When the (11-20) surface of LiMgH3 (space group R-3) (7.4 Å film) is calculated with vdW-DF-cx (remark: doubtful: it includes the strain energy of another functional's geometry), the E_surf is 0.71 J m⁻².
When a titanium substitutional on aluminum (Ti_Al) (site 1 of 2) in monoclinic ordered In0.75Al0.25N (space group Pm, no. 6) (1 in 4) is calculated with HSE06 (remark: doubtful: the k-mesh, or the interpolation on it, may be too coarse), the calculated widest DOS gap near the Fermi level E_F is 1.131 eV and the calculated E_gap (HOMO-LUMO) is 0.000 eV.
When MnCo3Ni6 (space group P21/m) is calculated with HSE06 (remark: doubtful: the run may have ended in a false, metastable or unconverged electronic or spin state), the magnetic moment is 1.44 μB per atom.
We ran DD-r2SCANH on orthorhombic Ag2CdSiS4 (space group Pmn2_1, no. 31) and found that its calculated widest DOS gap near the Fermi level E_F is 2.640 eV and its calculated E_gap (HOMO-LUMO) is 2.640 eV. As measured, it has a band gap of 2.56 eV (powder, diffuse reflectance).
When a neutral Nb interstitial in Nb2CSe2 (space group P-3m1) (35-atom cell) is calculated with LDA, the average DOS within approximately ±0.4 eV of the Fermi level is 0.438 states/eV per atom.
We ran MS-PBEl on the (10-11) surface of Rh2Co3 (space group R-3m) (8.9 Å film) (remark: doubtful: it includes the strain energy of another functional's geometry) and found that its E_surf is 2.40 J m⁻².
When MoGeSi (space group P4/nmm) is calculated with PBEsol, the average DOS within approximately ±0.2 eV of the Fermi level is 0.132 states/eV per atom, the Hill-averaged shear modulus G_H is 138.9 GPa, the E_Hill is 334.3 GPa, the elastic stiffness c11 is 326.4 GPa, the elastic stiffness c12 is 124.7 GPa and the elastic stiffness c13 is 93.81 GPa.
When monoclinic Sc6Ge2PTe3 (space group C2/m, no. 12) is calculated with r2SCAN, the average DOS within approximately ±0.4 eV of the Fermi level is 0.273 states/eV per atom.
When a selenium substitutional on oxygen (Se_O) in β-cristobalite SiO2 (space group I-42d, no. 122) (1 in 16) is calculated with PBEsol, the calculated widest DOS gap near the Fermi level E_F is 4.149 eV and the calculated E_gap (HOMO-LUMO) is 4.149 eV. Measurements on undoped SiO2 (amorphous, fused silica) find a band gap of 9.0 eV (298 K).
When a copper substitutional on silver (Cu_Ag) in rhombohedral Ca4AuAg2 (space group R-3m, no. 166) (1 in 8) is calculated with PET-OMat-S (machine-learned potential), the ΔE_sub is 0.56 eV.
When tetragonal NaAcPb2S4 (space group I4/mmm, no. 139) is calculated with PET-OMat-S (machine-learned potential), the bulk elastic modulus is 48 GPa.
When trigonal K2IrF6 (space group P-3m1, no. 164) is calculated with SOGGA, the calculated widest DOS gap near the Fermi level E_F is 2.504 eV and the calculated E_gap (HOMO-LUMO) is 0.000 eV.
When triclinic Ta3NbSn2O12 (space group P1, no. 1) is calculated with r2SCAN+D3(BJ) (remark: doubtful), the m_e* is 1.83 m_e.
We ran r2SCAN+SOC on an indium substitutional on aluminum (In_Al) (site 2 of 2) in tetragonal NbPt12Al3 (space group P4/mmm, no. 123) (1 in 6) and found that its average DOS within approximately ±0.4 eV of the Fermi level is 0.444 states/eV per atom.
We ran PBEsol on neutral fluorine in an interstitial position (F_i) in rhombohedral FrIBrCl (space group R3m, no. 160) (32-atom cell) and found that its cell spin magnetic moment is 1 μ_B and its maximum atom-resolved spin moment is 0.287 μ_B.
We ran OFR2 on Cu substituting for Pt in fluorite-type PtSn2 (space group Fm-3m) (1 in 8) and found that its average DOS within approximately ±0.4 eV of the Fermi level is 0.363 states/eV per atom.